Computed values

When AlGaCo2 (space group P4/mmm, No. 123) is calculated with SG4, the volume is 11 Å³ per atom.

We ran PBEsol on CMo2 (space group P-3m1) (+1.5% biaxial strain in the (10-10) plane, other dimensions held) (remark: without LO-TO splitting) and found that its highest zone-center phonon frequency is 614 cm⁻¹.

When Al2MgTe4 (space group R-3m, No. 166) is calculated with r2SCAN+D3(BJ), the volume is 31 Å³ per atom.

We ran RPA@r2SCAN on Al2B4AsP5 (space group Cm, No. 8) and found that its formation energy is -0.3 eV per atom.

We ran r2SCAN on NiAs-type ScTe (space group P63/mmc) and found that its density of states within about 0.2 eV of the Fermi level is 0.719 states/eV per atom, its mean Fermi velocity is 3.591 10⁵ m/s, its shear modulus (Hill average) is 35.07 GPa, its Young's modulus (Hill average) is 89.37 GPa, its elastic constant C11 is 93.48 GPa and its elastic constant C12 is 34.26 GPa.

When Mg2CaSb2O8 (space group P-3, No. 147) is calculated with HSE06, the formation energy is -2.0 eV per atom.

We ran LDA on Cu4PdSb (space group F-43m, No. 216) (pressurized to 4 GPa) and found that its volume is 13 Å³ per atom.

We ran PBEsol on RuW (space group Cmmm, No. 65) (using the TaRu cell parameters) and found that its electron-phonon coupling constant λ is 0.386 and its electrons' mean free path at 300 K is 8.608 nm.

When Ba2LaTaO6 (space group I4/m) is calculated with HSE06, the calculated smallest direct gap is 5.231 eV.

When SnGe (space group F-43m, No. 216) (pressurized to 1 GPa) is calculated with GFN1-xTB (tight binding), the volume is 28 Å³ per atom.

When Ga2MgSe2Te2 (space group C2, No. 5) is calculated with PBEsol, the lowest optical phonon at the zone centre (negative if imaginary) is 57.28 cm⁻¹, the mean electronic relative permittivity is 8.161 and the long-wavelength refractive index (mean over directions) is 2.857.

We ran PBEsol on Mg3Sc4Ru (space group P4/mmm) and found that its formation energy is -0.2 eV per atom.

When silver aluminum sulfide (space group P3m1, No. 156) is calculated with r2SCAN, the lattice constant a is 3.517 Å, the lattice constant c is 6.853 Å, the density is 4.502 g/cm³ and the mean distance to the nearest neighbour is 2.412 Å. As measured, it has a = 3.5, c = 6.84 Å (diffraction). As measured, AgAlS2 (chalcopyrite, I-42d) has a density of 3.94 g/cm³.

When Mn2La2O3Te2 (space group I4/mmm, No. 139) (using the La2Mn2O3Se2 cell parameters) is calculated with TASK, the largest spin moment on one atom is 4.416 μB.

When InTaHf2 (space group P4/mmm, No. 123) is calculated with PBEsol, the lowest optical phonon at the zone centre (negative if imaginary) is 110.7 cm⁻¹, the resistivity from phonons at 300 K (in the basal plane) is 33.11 μΩ cm, the resistivity from phonons at 300 K (along c) is 92.58 μΩ cm, the electron-phonon coupling constant λ is 0.728 and the electrons' mean free path at 300 K is 2.823 nm.

We ran AM05 on Sn4NiIr (space group P4/mmm, No. 123) and found that its formation energy is -0.3 eV per atom.